Crystal & Symmetry & Functional & Result & experimental value \\
\hline
KTP-type TlTiO(PO4) & - & r2SCANh & lattice constant a 12.928 Å; lattice constant b 6.490 Å; lattice constant c 10.532 Å & a = 12.906, b = 6.468, c = 10.519 Å (293 K, diffraction, on the paper's own axes) \\
B6P & R-3m & optB88-vdW & lattice constant a 5.995 Å; lattice constant c 11.851 Å & a = 5.984, c = 11.85 Å (boron carbide type, 300 K, X-ray diffraction) \\